Simulation summary

Ta3ZrC4 (space group C2/m, #12)
functional: PET-OMAD-S (machine-learned potential)
remark: without LO-TO splitting
highest optical phonon frequency at Γ: 688 cm⁻¹

CoAgCu5 (space group R3m)
functional: SevenNet-0 (machine-learned potential)
remark: without LO-TO splitting
highest optical phonon frequency at Γ: 242 cm⁻¹

C4H12Cl2CoN20 (space group P4nc, #104), pressure: 16 GPa
functional: DD-RSH-CAM
net magnetization: 0.03 Bohr magnetons per atom

C10H6Cl2N2S2 (space group P-1, #2), pressure: 2 GPa
functional: DD-r2SCANH
computed band gap Eg: 4.27 eV

BaSrScSbO6 (space group R3)
functional: GGA-PBEsol
volume per atom: 13.4 Å³/atom

In2Te3 (space group Imm2)
functional: r2SCAN+D3(BJ)
ΔE relative to F-43m: -48.35 meV per atom

TaTi2Se2Te4 (space group P3m1, #156)
functional: DFT-LDA
remark: doubtful: it includes the strain energy of another functional's geometry
formation energy from the elements: -0.59 eV per atom

Sn2Cu3Pd3 (space group Pmmm, #47)
functional: r²SCAN
D(E) averaged from about 0.2 eV below to about 0.2 eV above EF: 0.392 states/eV per atom
G_VRH: 36.30 GPa
E_Hill: 100.7 GPa
νH: 0.388
aggregate compressional wave velocity VP: 4.378 km s⁻¹
isotropic aggregate VS: 1.875 km s⁻¹

LaBaS2Br (space group P4/nmm, #129)
functional: r²SCAN
volumetric mass density: 4.625 g/cm3
⟨dNN⟩: 2.922 Å
a: 4.455 Å
cell parameter along the c axis: 15.21 Å
average of the 4 shortest interatomic distances from the Br site: 3.150 Å

Fe4Pd3Pt (space group I4/mmm, #139)
functional: PET-OMat-S (machine-learned potential)
lowest q = 0 optical phonon frequency ν_opt (minus sign if imaginary): 109.1 cm⁻¹

Zn3Au2Sc2 (space group C2/m, #12)
functional: PET-OMAD-S (machine-learned potential)
formation energy from the elements: -0.55 eV per atom

indium (In) (space group Pa-3, #205)
functional: GGA-PBEsol
volume per atom: 26.2 Å³/atom
measured: In (I4/mmm): volume = 26.02 Å³/atom (diffraction)

ScBN2 (space group P-6m2, #187), cell parameters taken from AlBN2
functional: rev-vdW-DF2
computed band gap Eg: 0.00 eV

C16H10ZnN4O2 (space group P-1, #2)
functional: HSE06+D3(BJ)
remark: doubtful: the cell isn't fully relaxed
computed band gap Eg: 3.49 eV

ordered Cu2In0.5Al0.5 (space group C2/m, #12)
functional: HSE
volume per atom: 13.9 Å³/atom

SnMo2ZrS8 (space group P2/m, #10), pressure: 4 GPa
functional: r2SCAN+rVV10
D(E) averaged from about 0.4 eV below to about 0.4 eV above EF: 0.294 states/eV per atom

V7NbB8 (space group C2, #5), under biaxial strain of +1% in the (001) plane
functional: PET-MAD-S 1.6 (machine-learned potential)
strain energy per atom: 3.502 meV per atom
mean in-plane stress σ∥ (positive = tensile): 5.955 GPa

CdBaAsF (space group P4/nmm, #129)
functional: HSE
computed smallest direct gap: 1.685 eV
hole eff. mass (directional harmonic avg.): 0.414 m_0

2H delafossite cuprous chromite, under biaxial strain of -1.5% in the (0001) plane
functional: DFT-LDA
net magnetization: 0.75 Bohr magnetons per atom

SrSi4O9 (space group P-6c2, #188), cell parameters taken from BaSi4O9
functional: GW (G0W0@PBEsol)
computed band gap Eg: 6.64 eV

PdGe3P4 (space group I-42m, #121)
functional: r²SCAN
volume per atom: 20.0 Å³/atom

barium platinate (BaPtO3) (space group P6322, #182)
functional: GGA-PBEsol
formation energy from the elements: -1.60 eV per atom

InTa2Se2S2 (space group Cc, #9), Cc site ordering, fraction of unlike pairs = 71%
functional: DFT-LDA
remark: doubtful: it includes the strain energy of another functional's geometry
formation energy from the elements: -0.99 eV per atom

Rh10WV (space group Imm2, #44)
functional: GGA-PBEsol
volume per atom: 13.6 Å³/atom